{"compound": "TlO3Br", "space_group": "R3m", "method": "DFT-HSE06", "mean atomic volume [Å3/atom]": 19.3}
{"compound": "InBiS2", "space_group": "C2/m", "method": "DFT-PBEsol", "mean atomic volume [Å3/atom]": 25.3}
{"compound": "SrCa3Sc2Ag8Ge6", "space_group": "Fmm2", "method": "DFT-r2SCAN", "mean atomic volume [Å3/atom]": 21.4}
{"compound": "B-V2O5", "space_group": "C2/c", "method": "CHGNet 0.3.0 (machine-learned potential)", "mean atomic volume [Å3/atom]": 10.7, "experiment": "V2O5 (Pmmn): volume 12.80 Å³/atom (292 K, diffraction)"}
{"compound": "MnAlTe4", "space_group": "P2/m", "method": "r²SCAN+rVV10", "mean atomic volume [Å3/atom]": 26.9}
{"compound": "MgScPd5Pt", "space_group": "I212121", "method": "DFT-r2SCAN", "mean atomic volume [Å3/atom]": 15.4}
{"compound": "tetragonal germanium disulphide", "space_group": "I-42d", "method": "DFT-HSE06", "mean atomic volume [Å3/atom]": 24.6, "experiment": "volume 22.88 Å³/atom (diffraction)"}
{"compound": "Pt4Si", "space_group": "P4/nmm", "method": "DFT-r2SCAN", "mean atomic volume [Å3/atom]": 15.4}
{"compound": "Cs2NiPdC4N4Br2", "space_group": "I4/mmm", "method": "SevenNet-0 (machine-learned potential)", "mean atomic volume [Å3/atom]": 23.4}
{"compound": "Ti2Fe3Pt4", "space_group": "C2/m", "method": "DFT-r2SCAN", "mean atomic volume [Å3/atom]": 14.3}
{"compound": "AgZn2GaTe4", "space_group": "Pm", "method": "PET-MAD-S 1.6 (machine-learned potential)", "mean atomic volume [Å3/atom]": 30.0}
{"compound": "IrRh2Co2Ni3", "space_group": "Fmmm", "method": "DFT-PBEsol", "mean atomic volume [Å3/atom]": 11.8}
{"compound": "In2Al3P2As3", "space_group": "Imm2", "method": "DFT-HSE06", "mean atomic volume [Å3/atom]": 23.8}
{"compound": "In6TeSe2S12", "space_group": "I4/m", "method": "DFT-HSE06", "mean atomic volume [Å3/atom]": 25.9}
{"compound": "Mg2AuSn", "space_group": "P4/mmm", "method": "PET-OMat-S (machine-learned potential)", "mean atomic volume [Å3/atom]": 21.1}
{"compound": "Mn2Fe3Pd3Ni2", "space_group": "P4mm", "method": "DFT-PBEsol", "remark": "not the ground state", "mean atomic volume [Å3/atom]": 12.7}
{"compound": "CsMo3Te3", "space_group": "P6_3/m", "method": "SevenNet-l3i5+D3(BJ) (machine-learned potential)", "mean atomic volume [Å3/atom]": 28.7}
{"compound": "Mg2Hg2Se3S", "space_group": "Pm", "method": "mBEEF", "mean atomic volume [Å3/atom]": 26.9}
{"compound": "Cs2Hg3Sn2S8", "space_group": "P-1", "method": "r²SCAN+D3(BJ)-ATM", "mean atomic volume [Å3/atom]": 29.5}
{"compound": "ZrSn3O8", "space_group": "Immm", "method": "DFT-HSE06", "mean atomic volume [Å3/atom]": 12.3}
{"compound": "SnSb3Te6", "space_group": "Cm", "method": "r²SCAN+D3(BJ)", "mean atomic volume [Å3/atom]": 32.3}
{"compound": "InGaAlP3", "space_group": "Pmm2", "method": "DFT-r2SCAN", "mean atomic volume [Å3/atom]": 22.0}
{"compound": "V2NbWTe8", "space_group": "Pmm2", "method": "r²SCAN+rVV10", "mean atomic volume [Å3/atom]": 26.3}
{"compound": "PbSi3C2Ge2", "space_group": "Fmm2", "method": "GFN1-xTB (tight binding)", "mean atomic volume [Å3/atom]": 17.8}
{"compound": "Al2SSe2", "space_group": "Cm", "method": "DFT-PBEsol", "remark": "doubtful: it relaxed to a cell whose proportions differ from the given one's by over 8%", "mean atomic volume [Å3/atom]": 23.6}
{"compound": "BaSr2LaIn4", "space_group": "I4/mmm", "method": "HSEsol", "mean atomic volume [Å3/atom]": 32.9}
{"compound": "PdAgF4", "space_group": "P21/c", "method": "DFT-r2SCAN", "mean atomic volume [Å3/atom]": 14.4}
{"compound": "CaBSi", "space_group": "P-6m2", "method": "DFT (LDA)", "mean atomic volume [Å3/atom]": 15.2}
{"compound": "Pt5Ag", "space_group": "Cmmm", "method": "PET-OMAD-S (machine-learned potential)", "mean atomic volume [Å3/atom]": 15.2}
{"compound": "IrRhGe4", "space_group": "I4_1/amd", "method": "r²SCAN+SOC", "mean atomic volume [Å3/atom]": 17.1}
{"compound": "Cu4AlGa3O8", "space_group": "C2/m", "method": "DFT-r2SCAN", "mean atomic volume [Å3/atom]": 10.7}
{"compound": "SnSO", "space_group": "Imma", "method": "DFT (LDA)", "mean atomic volume [Å3/atom]": 18.2}